First-principles data

Compound, Space group, System, Functional, Remark, Result, lab value
Al6P3As2Sb, #115, -, GFN1-xTB (tight binding), -, V/N 21.9 Å³ per atom, -
NbYSe4, #88, -, PBEsol, doubtful: the cell is unstable against strain in DFT, second-order elastic constant C11 86.49 GPa; second-order elastic constant C12 62.99 GPa; second-order elastic constant C13 42.07 GPa; second-order elastic constant C33 75.20 GPa; second-order elastic constant C44 -1.19 GPa, -
IrCeSi3, #107, -, r2SCAN, doubtful, maximum site-projected spin moment 0.835 μB, -
Sn3O4, P21/c, -1% uniaxial strain along [001], r²SCAN+rVV10, -, lowest Γ-point phonon frequency excluding acoustic modes (imaginary reported as negative) 76.35 cm^-1, -
Cu2Te2Se, #166, -, PBEsol, without LO-TO splitting, highest Γ-point phonon frequency 162 cm^-1, -
Ag2YLaTe4, #4, -, PBEsol, -, V/N 29.7 Å³ per atom, -
Ni3Mo, #223, -, HISS, -, V/N 11.4 Å³ per atom, Ni3Mo (Pmmn): volume = 11.90 Å³/atom (diffraction)
rock-salt gallium monotelluride, #225, -, r2SCAN, -, V/N 25.2 Å³ per atom, GaTe (C2/m): volume = 29.94 Å³/atom (diffraction)
AuCrLu2C, #123, at p = 4 GPa, AM05, -, DOS within ~0.2 eV of EF 0.494 states/eV per atom; spin polarization near the Fermi level 14.13 %, -
gallium orthotantalate, #65, "ε_[100] = +1%, uniaxial", rSCAN, -, theoretical lowest direct band-gap energy E_dir 2.435 eV, -
SrSiN2, I-42d, -, PBEsol, -, "average ε∞ 5.189; n_avg (long-wavelength limit, mean over directions) 2.278; birefringence (ne − no) -0.078", -
Zr2FeLiO6, #146, -, r²SCAN+rVV10, -, magnetic moment 0.50 μB/atom, -
Mo5Lu, #123, "ε_[100] = +0.5%, uniaxial", PET-OMAD-S (machine-learned potential), -, energy relative to the unstrained structure 0.328 meV per atom; uniaxial tensile stress (negative in compression) 1.243 GPa, -
AuSr2O4, #139, -, r2SCAN, -, theoretical bandgap energy 0.00 eV, -
Cu3CsS2, #12, in the TlCu3S2 lattice, HSE06, -, mean NN distance 2.443 Å; average nearest-neighbor distance at the 20-coordinate Cs site 3.700 Å, -
stannite SnHgCu2Se4, #121, -, HSE06, -, theoretical bandgap energy 0.37 eV, band gap = 0.17 eV (tetragonal)